Computed values

At the LDA (VWN) level, Ta2VC [P6_3/mmc, hexagonal] shows a calculated energy band gap of 0.00 eV. At the DFT-HSE06 level, SnSe2O6 [P2_1/c, monoclinic] (-2.4% biaxial strain in the (100) plane) shows a calculated energy band gap of 5.03 eV. At the DFT-r2SCAN level, MoSi2-type Au2Al [I4/mmm, tetragonal] (+1% biaxial strain in the (110) plane) shows a softest optical mode frequency at q = 0 (negative if unstable) of 75.65 cm⁻¹. According to DFT-PBEsol, AgCu2I4 [P-42m, tetragonal] has a DOS within ~0.2 eV of E_F of 0.704 states/eV per atom, an arithmetic mean of the Voigt and Reuss shear moduli of 8.40 GPa, a VRH Young's modulus of 22.62 GPa, a C11 of 34.10 GPa, a C12 of 23.72 GPa and a C13 of 20.17 GPa. According to DFT-PBEsol, RbSiH2 [C2, monoclinic] (+2% biaxial strain in the (100) plane, other dimensions held) has an ε_s of 6.2. At the rev-vdW-DF2 level, Hf2Ru3Sn [P-3m1, trigonal] (remark: doubtful: it includes the strain energy of another functional's geometry) shows an E_form of -0.69 eV/atom. According to DFT-HSE06, Ba4Pt2ZnCuSb4 [Imm2] (-1% uniaxial strain along [001]) has an atomic volume of 30.0 Å^3/atom. Experiment gives FeGe2 (I4/mcm) at ambient pressure an ordered moment of 1 μB (for Fe, 4.2 K, approximate). At the PBEsol+SOC level, CuAl2-type FeGe2 (at 3 GPa) shows a DOS within ~0.2 eV of E_F of 0.493 states/eV per atom, a largest local magnetic moment (spin contribution) of 1.238 μB and a largest orbital moment magnitude on any atom of 0.021 μB. According to HISS+SOC, NaBiOTe [P4/nmm, tetragonal] has an effective mass of electrons of 0.20 m₀. At the PET-OMAD-S (machine-learned potential) level, Ru2CuAl3 [Cmmm, orthorhombic] (remark: without LO-TO splitting) shows a top zone-centre optical mode of 390 cm⁻¹. At the DFT-r2SCAN level, stannite Cu2HgSiTe4 [I-42m, tetragonal] (+3% biaxial strain in the (110) plane) shows a calculated energy band gap of 0.00 eV. At the TM level, ordered Cs0.5K0.5CdAs0.5P0.5 [C2/m, monoclinic] (remark: doubtful: it includes the strain energy of another functional's geometry) shows an E_form of -0.33 eV/atom. According to DD-r²SCANH, BeZnSeTe [Pmm2] has a calculated minimum direct band gap of 2.628 eV. According to DFT-r2SCAN, In3P2Sb [I-4m2, tetragonal] (at 2 GPa) has a lattice parameter a of 4.286 Å, a c of 18.14 Å, a density of 5.266 g/cm³, an average nearest-neighbour interatomic distance of 2.593 Å, a shortest In nearest-neighbour distance of 2.561 Å and a longest In bond length in the first coordination shell of 2.751 Å. At the DFT-PBEsol level, Ce3CoSn [Pm-3m] shows a DOS within ~0.2 eV of E_F of 3.557 states/eV per atom, a spin polarization around the Fermi energy of 55.54 %, an arithmetic mean of the Voigt and Reuss shear moduli of 19.12 GPa, a VRH Young's modulus of 52.27 GPa, a C11 of 78.62 GPa and a C12 of 58.71 GPa. According to DFT-PBEsol, Pt2Te [P63/mmc] (+4.5% uniaxial strain along [1-100]) has a softest optical mode frequency at q = 0 (negative if unstable) of 51.57 cm⁻¹. At the Stillinger-Weber (force field) level, ordered ZnS0.4Se0.2Te0.4 [R3m, rhombohedral] shows a softest optical mode frequency at q = 0 (negative if unstable) of 42.48 cm⁻¹. At the DFT-PBEsol level, NbAuAl [I4mm, tetragonal] shows an intrinsic resistivity at 300 K of 45.0 μΩ cm. At the TM level, HfIr2Ga [I4/mmm, tetragonal] (-0.8% biaxial strain in the (001) plane) shows an atomic volume of 15.2 Å^3/atom. Measurements on Mo (Im-3m) find a volume of 15.59 Å³/atom (diffraction). According to PET-MAD-S 1.6 (machine-learned potential), Mo [Pm-3n] has an atomic volume of 15.8 Å^3/atom. At the DFT-PBEsol level, CoNiAg4 [P4/mmm] shows an E_form of 0.27 eV/atom. At the PET-OMAD-S (machine-learned potential) level, Li4BaP2 [R-3m] shows an E_form of -0.82 eV/atom. According to DFT-r2SCAN, V2Ru2PtAu3 [Fmmm] (remark: doubtful: two programs disagree under PBEsol) has an average nearest-neighbour interatomic distance of 2.722 Å. In the lab, unstrained MgAl2O4 (Fd-3m) shows an electronic permittivity of 3 (square of refractive index). In the lab, unstrained MgAl2O4 (spinel, Fd-3m) shows a refractive index of 1.717 (at 589 nm, natural). According to PBEsol+D3(BJ), MgAl2O4 spinel [Fd-3m, cubic] (+2.4% uniaxial strain along [111]) has a mean electronic dielectric constant ε_∞ of 3.093, a mean long-wavelength refractive index of 1.759 and a Δn (n_e − n_o) of 0.014. According to DFT-PBEsol, V2PtC [R3m] has a Debye temperature (elastic) of 498.3 K. At the PET-MAD-S 1.6 (machine-learned potential) level, Rb2NaInICl3 [Pm, monoclinic] shows an atomic volume of 35.2 Å^3/atom. At the DFT-PBEsol level, SrCaCdAsSb [Cmc2_1, orthorhombic] shows a bulk modulus K of 41 GPa. At the DFT-r2SCAN level, Rb2BiIO6 [Fm-3m] (on the lattice of K2BiIO6) (remark: doubtful: two programs disagree under PBEsol) shows a calculated energy band gap of 1.75 eV. At the DFT-PBEsol level, SrMgAl4 [P6/mmm, hexagonal] (+2% uniaxial strain along [11-20]) shows a DOS within ~0.2 eV of E_F of 0.514 states/eV per atom. According to DFT-PBEsol, InGa5As6 [P31m] has an atomic volume of 23.5 Å^3/atom. When CuCrO2 (R-3m) is measured, the volume is 10.91 Å³/atom (diffraction). According to SOGGA, CuCrO2 [Cmcm, orthorhombic] has an atomic volume of 10.4 Å^3/atom. According to rVV10, N3Cl [Cmc2_1, orthorhombic] (at 2 GPa) has a softest optical mode frequency at q = 0 (negative if unstable) of 80.61 cm⁻¹.